Computed values

- AgAl (P213, cubic): PET-OMAD-S (machine-learned potential) atomic volume 16 Å^3/atom; vs observed: AgAl (R-3m): volume = 17.18 Å³/atom (diffraction)
- Cs2AuScI6 (P4/mmm, tetragonal): PET-OMat-S (machine-learned potential) atomic volume 45 Å^3/atom
- NiSi (Pmmn, orthorhombic): RPBE (remark: doubtful: it includes the strain energy of another functional's geometry) formation energy from the elements -0.4 eV per atom; vs observed: NiSi (Pnma): formation enthalpy = -86.3 kJ/mol
- SnMoSe2S2 (P-6m2, hexagonal): PET-MAD-S 1.6 (machine-learned potential) (remark: doubtful: it includes the strain energy of another functional's geometry) formation energy from the elements -0.3 eV per atom
- Mn2Co2N (P4/mmm, tetragonal), under biaxial strain of +2% in the (110) plane, other dimensions fixed: PBEsol N(E) within ~0.2 eV of E_F 1.227 states/eV per atom, degree of spin polarisation around E_F -16.80 %, largest atomic spin magnetic moment 1.998 μB, strain energy 7.589 meV/atom, mean in-plane stress (negative in compression) 7.330 GPa
- beta-Zr2N2S: HSE06@PBE calculated bandgap 1.7 eV; vs observed: Zr2N2S (P63/mmc): optical gap = 2.9 eV (film, nanostructure, 99 nm, ellipsometry)
- KNaH2Te2 (Pm), +3.6% uniaxial strain along [010], other dimensions held: GW (G₀W₀@PBE) calculated bandgap 3.7 eV
- SnSi2Ge3 (Imm2, orthorhombic): GLLB-SC CBM effective mass 0.27 m_e
- Ti5W3C4 (R3m): PET-MAD-S 1.6 (machine-learned potential) min. optical phonon freq. at Γ (imag. as negative) 25.68 cm⁻¹
- PbF4 (I4/mmm, tetragonal): LDA atomic volume 13 Å^3/atom; vs observed: volume = 14.48 Å³/atom (diffraction)
- Cs2RbF3 (I4/mmm, tetragonal): SevenNet-l3i5 (machine-learned potential) bulk modulus B_0 20 GPa
- ordered Ba0.5Sr0.5ZrO3 (Fm-3m, cubic): rigid-ion Morse (force field) atomic volume 15 Å^3/atom
- ZnSnSi2O7 (C2, monoclinic): MACE-MPA-0 (machine-learned potential) atomic volume 12 Å^3/atom
- Hf2Zr2C3N (R3m, rhombohedral): PBEsol atomic volume 12 Å^3/atom
- GeHf3O8 (C2, monoclinic), shear strain of +1.12% between the [001] and [010] directions: HSE06 calculated bandgap 6.0 eV
- Al4PAs3 (Pmm2): LDA calculated bandgap 1.2 eV
- LaIrGe3 (I4mm, tetragonal), at 2 GPa: LDA atomic volume 19 Å^3/atom
- Ti2N2O (Cmc21, orthorhombic), uniaxial [100] strain of +0.5%: PBEsol atomic volume 16 Å^3/atom
- Zr5TiN6 (C2/m, monoclinic), uniaxial [001] strain of +4.5%: PBEsol calculated bandgap 0.0 eV
- Cd5HgTe6 (C2/m, monoclinic), at 4 GPa: PBE calculated bandgap 0.0 eV
- Si3Ge2Sn (P3m1, trigonal), uniaxial [0001] strain of +1%: PBE N(E) within ~0.2 eV of E_F 0.077 states/eV per atom, strain energy 0.989 meV/atom, axial stress under uniaxial loading (tensile positive) 1.291 GPa
- Al5BN6 (P3m1, trigonal): PBEsol formation energy from the elements -1.3 eV per atom
- CoCu2Al (Cmmm, orthorhombic): SevenNet-l3i5 (machine-learned potential) formation energy from the elements -0.1 eV per atom
- MgSn2O3, sheet, +4% uniaxial strain along a shortest lattice vector: HSE06@PBE calculated bandgap 3.2 eV